Calculated properties

crystal, space group, case, theory, remark, highest zone-center phonon frequency [cm⁻¹], experiment
Mg2Cd4S3Se3, "P3m1, trigonal", at 4.5 GPa, DFT-PBEsol, without LO-TO splitting, 393, -
red lead, "Pbam, orthorhombic", uniaxial [010] strain of +4.5%, DFT-r2SCAN, without LO-TO splitting, 503, "unstrained Pb3O4 (minium, P42/mbc): highest zone-centre phonon = 548 cm⁻¹ (powder, 295 K, micro-Raman)"
Sr2NiCuSb2, P-6m2, -, MACE-MPA-0 (machine-learned potential), without LO-TO splitting, 175, -
Ag2AlSn, "P4/mmm, tetragonal", -, DFT (LDA), without LO-TO splitting, 201, -
MgLaAg2Hg2, "P-3m1, trigonal", -, PET-MAD-S 1.6 (machine-learned potential), without LO-TO splitting, 179, -
Ba2GaNbO6, "Fm-3m, cubic", (111) plane strained biaxially by -1.5%, DFT-PBEsol, without LO-TO splitting, 791, -
AgTl4AlSe8, P-42m, on the lattice of AgIn4AlSe8, DFT-r2SCAN, without LO-TO splitting, 359, -
CaTlSCl, "R3m, rhombohedral", -, DFT (LDA), without LO-TO splitting, 270, -
Cu2GeS3, Imm2, -, PET-OMAD-S (machine-learned potential), without LO-TO splitting, 383, -
PdNi2Ga, P4/mmm, -, DFT-HSE06, doubtful: it relaxed to a cell whose proportions differ from the given one's by over 8%; without LO-TO splitting, 243, -
Re5Ga, "Cmmm, orthorhombic", -, MACE-MPA-0 (machine-learned potential), without LO-TO splitting, 175, -
Ag3PS4, P-43m, +1% biaxial strain in the (111) plane, DFT-r2SCAN, without LO-TO splitting, 476, -
Zn5SnSi, "P4/mmm, tetragonal", -, DFT-PBEsol, without LO-TO splitting, 257, -
TaSi2C3, "P3m1, trigonal", uniaxial [0001] strain of +1%, MACE-MPA-0 (machine-learned potential), without LO-TO splitting, 715, -
CuInSiS4, "I-4, tetragonal", (001) plane strained biaxially by +0.5%, DFT-r2SCAN, without LO-TO splitting, 521, -
dehydroxylated pyrophyllite (Al2Si4O11), "P-1, triclinic", -, rVV10, without LO-TO splitting, 1078, -